Calculated properties

Cs2SnF6 [No. 164] by r2SCAN => average volume per atom 19.2 Å^3/atom
Pt3Bi2Se2 [No. 199], (310) slab by r2SCAN (remark: perhaps lowered by a distortion) => surface energy σ 0.61 J/m²
TiNbSi3Sb [Cmcm] by r2SCAN => density 5.93 g/cm3, energy relative to competing phases 34 meV per atom, cohesive energy Ec 5.11 eV/atom, density of states at the Fermi level 0.17 per eV per atom
Pt2Al [Fm-3m] by PBE => E_form -0.80 eV/atom [experimental value: Pt2Al (Pmma): formation enthalpy = -264 kJ/mol (quoted from the de Boer 1988 and Pretorius 1991 compilations)]
Pt3Ag/Re(0001) under −0.5% strain at 180 °C by VASP (RPBE) => lowest second-layer exchange energy 0.95 eV, metal–adsorbate stretching frequency of CO adsorbed atop 440 cm-1, C–O stretch frequency of on-top CO 2048 cm-1
Ba2YBiO6 [No. 148] by DD-r2SCANH with spin-orbit coupling => offset of the lowest direct gap above the band gap computed with DD-r²SCANH 0.00 eV
ScGeSbO6 [P-31c] by r2SCAN => density 5.58 g/cm3, cohesive energy Ec 5.34 eV/atom
Ti2CdN [No. 194], (10-12) slab by r2SCAN => surface energy σ 1.92 J/m²
Tl3CdCl5 [No. 140] by HSE06 => calculated Eg (direct) 3.51 eV
Cs2LiVO4 [No. 36] by r2SCAN => depth of the electron polaron state below the conduction band minimum 1.93 eV, electron self-trapping energy 0.86 eV, electron polaron hopping barrier 0.31 eV
RhSn [Pnma], (001) surface by learned potential, on a structure that it relaxed and DFT didn't => E_ads(H) from an ML potential on its own relaxed geometry without DFT relaxation -0.60 eV, E_ads(O) from an ML potential on its own relaxed geometry without DFT relaxation 1.74 eV, ΔE_H* − ΔE_O* (ML potential, geometry relaxed by the same potential and not by DFT) -2.34 eV
DyCoGa4Si [No. 123] by r2SCAN => average volume per atom 16.6 Å^3/atom
c-BN:Be ([Be] = 10^19.5 cm⁻³, growth temperature 1100 °C, anion share 1) by our DFT code (r2SCAN) (remark: an upper limit) => log₁₀ of the concentration of compensating charges in cm⁻³ 12
Zr3Nb2Ga4 [No. 193], (11-22) slab by r2SCAN => vacuum work function 4.12 eV
TbMgNi2Sb2 [R3m] by r2SCAN => density 7.54 g/cm3, density of states at the Fermi level 0.394 per eV per atom
Al2Ga34N36:As by HSE06 with charge correction, and PBE+U band edges corrected to HSE06 => transition level referenced to the VBM 0.6365 eV, photoluminescence energy 2.45 eV